First-principles data

Formula; Symmetry; Case; Theory; Remark; Result; experimental value
NbTiN₂; P6̄m2, #187; (112̄0)-oriented surface, 8.7 Å thick film; DFT (PBE); doubtful: it includes the strain energy of another functional's geometry; surface energy 2.6 J/m^2; -
CuRhF₈; Imm2, #44; -; hybrid DFT (HSE06); -; total magnetic moment per atom 0.2 Bohr magnetons per atom; -
beta-WSi₂; -; (0001)-oriented surface, 4.4 Å thick film; DFT (r2SCAN); -; "mean nearest-neighbour distance 2.523 Å; distance between the top and bottom atomic planes of the slab 2.366 Å; minimum nearest-neighbour distance 2.523 Å"; -
Sn₂CoFe; P6/mmm, #191; -; MACE-MPA-0 (machine-learned potential); -; formation energy -0.1 eV atom⁻¹; -
ordered InAs₀.₅P₀.₂₅Sb₀.₂₅; P4̄2m, #111; -; PET-MAD-S 1.6 (machine-learned potential); -; formation energy -0.3 eV atom⁻¹; -
TiSi₂O₆; C222, #21; point defect Sb_Si, 25% Sb doping; hybrid DFT (HSE06); -; "computed max. energy gap near E_F 2.643 eV; computed highest occupied to lowest unoccupied eigenvalue gap 1.202 eV; largest on-site spin moment 0.228 μ_B"; -
ordered Sn₀.₄Ge₀.₆Se₀.₂Te₀.₈; Cm, #8; -; DFT (PBE); without LO-TO splitting; highest optical phonon frequency at Γ 174 cm-1; -
Sb₃N₅; Cmcm, #63; (001)-oriented surface, 15.6 Å thick film; DFT (PBEsol); -; "mean nearest-neighbour distance 2.042 Å; distance between the top and bottom atomic planes of the slab 13.84 Å; minimum nearest-neighbour distance 1.933 Å"; -
HfGeO₄; Cmmm, #65; point defect Oᵢ⁰, 24-atom simulation cell; HSE06@PBE; -; "computed max. energy gap near E_F 3.852 eV; computed highest occupied to lowest unoccupied eigenvalue gap 3.852 eV"; -
Ta3NbC4; Pm-3m; neutral C vacancy (next to 6 Ta), 32-atom cell; DFT (PBE); -; "average outward movement of the atoms coordinating the defect site 0.061 Å; maximum host-atom displacement 0.061 Å"; -
BiGaInAg₉; P3, #143; point defect V_Ag⁰ (next to 8 Ag, 1 Bi, 1 Ga and 2 In), pure-element reservoirs, 36-atom supercell; PET-OMat-S (machine-learned potential); -; E_f 0.4 eV; -
tetra-auricupride (CuAu); -; (110)-oriented surface, 16.0 Å thick film; DFT (PBE); -; work function Φ 4.8 eV; -
Ti2TaNi3Ge3; Amm2; -; DFT (PBEsol); -; volume per atom 14 Å³/atom; -
Ga₆P₃Sb₂As; C2, #5; -; DFT (PBE); -; formation energy -0.3 eV atom⁻¹; -
ordered Sc₀.₅In₀.₅N; R3̄m, #166; point defect S_N, on 1 of 14 sublattice sites; DFT (PBEsol); -; "lattice parameter a 3.286 Å; unit-cell parameter c 15.88 Å; avg. dopant–NN distance (6 neighbors) 2.505 Å; volume change per atom 4.169 %"; -
MoSTe; R3m, #160; -; HSE06@PBE; -; computed lowest direct band-gap energy E_dir 2.083 eV; -
β-GaSe; -; sheet, thickness of 2 layers; hybrid DFT (HSE06); -; ionization energy 5.9 eV; GaSe (P-6m2): ionisation energy 5.4 eV (ultraviolet photoemission in ultrahigh vacuum)
Al₂CuNi; P4/mmm, #123; (110)-oriented surface, 4.1 Å thick film; DFT (LDA); doubtful; density of electronic states g(E) within roughly 0.2 eV on either side of the Fermi level 0.356 states/eV per atom; -
Ga₄AsN₃; P4̄3m, #215; -; RPBE; -; volume per atom 15 Å³/atom; -
ordered Hf₀.₂₅Ti₀.₇₅Si₂; Amm2, #38; point defect V_Si⁰ (next to 2 Hf, 4 Si and 2 Ti), pure-element reservoirs, 36-atom supercell; DFT (PBEsol); -; E_f 1.5 eV; -
CrMgK₂F₆; I4/mmm, #139; -; PET-OMat-S (machine-learned potential); -; volume per atom 14 Å³/atom; -
GaIn₂Se₃; Cm, #8; sheet, 1 ML; HSE06@PBE; -; computed lowest direct band-gap energy E_dir 2.433 eV; -
MoTa₆; C2/m, #12; (001)-oriented surface, 7.2 Å thick film; DFT (PBEsol); -; work function Φ 3.8 eV; -
In₂Sc₂YN₅; Immm, #71; (010)-oriented surface, 9.3 Å thick film; DFT (PBE); -; E_vac − E_CBM 3.0 eV; -